Calculated properties

Q: What does rVV10 give for orthorhombic LaYO₂BrI [Imm2, #44]?
A: The hole effective mass (harmonic mean over directions) is 0.892 mₑ, the arithmetic mean of the Voigt and Reuss shear moduli is 23.73 GPa, the aggregate Young's modulus Y (VRH) is 58.81 GPa, the maximum phonon frequency at Γ (simulation cell) is 550.5 cm-1, the Y₂O₂BrI–La₂O₂BrI mixing energy (P4mm endmembers as reference) is 12.03 meV/atom and the Poisson's ratio from the Hill-averaged bulk and shear moduli is 0.239.

Q: What does MACE-MPA-0+D3(BJ) (machine-learned potential) give for monoclinic SnPtS₃Se [Cm, #8]?
A: The formation energy from the elements is -0.45 eV atom⁻¹.

Task: estimate the rVV10 result for orthorhombic SO₂Cl₂ [Fdd2, #43] (at 4 GPa).
Answer: computed electronic band gap 3.39 eV

Q: What does r²SCAN+D3(BJ)-ATM give for trigonal InAlWO₆ [P3̄1c, #163] (+2% biaxial strain in the (0001) plane)?
A: The low-frequency dielectric constant is 24.1.

Task: estimate the DFT (PBEsol) result for scheelite-type NaBiW₂O₈ [I4̄, #82].
Answer: minimum optical phonon frequency ω_min at the Γ point (imaginary modes negative) 62.21 cm-1, mean high-frequency relative permittivity 4.891, zero-frequency electronic refractive index (directional average) 2.212 and birefringence Δn (ne − no) -0.062

Task: estimate the DFT-LDA result for rhombohedral BaZn₃Si [R3m, #160] (on the lattice of BaAu3Si).
Answer: computed electronic band gap 0.00 eV

Q: What does vdW-DF2 give for rhombohedral RhAl₄ [R3̄m, #166]?
A: The DOS near EF (about ±0.2 eV) is 0.520 states/eV per atom.

Q: What does DD-RSH-CAM give for tetragonal CsK₂AsO₄ [I4̄2m, #121] (at 5 GPa)?
A: The computed Eg (direct) is 8.371 eV.

Task: estimate the DFT (PBEsol) result for NbVInC [P-3m1] (remark: without LO-TO splitting).
Answer: highest optical phonon frequency at Γ 683 cm-1

Q: What does rVV10 give for CeNI [P4/nmm] (remark: without LO-TO splitting)?
A: The highest optical phonon frequency at Γ is 510 cm-1.

Task: estimate the r2SCAN meta-GGA result for monoclinic Tl₂ThSnS₄ [P2/m, #10].
Answer: cell length a 7.294 Å, unit-cell edge length b 4.199 Å, unit cell dimension c 7.742 Å, theoretical density 6.528 g/cm^3, average distance from each atom to its closest neighbor 2.918 Å and angle between the a and c axes of the conventional cell 107.8 deg

Q: What does DFT (PBEsol) give for SrSiO3 [Pm-3m]?
A: The volume per atom is 9.7 A^3/atom.
Experimentally, SrSiO3 (C2/c) has a volume of 14.92 Å³/atom (293 K, diffraction).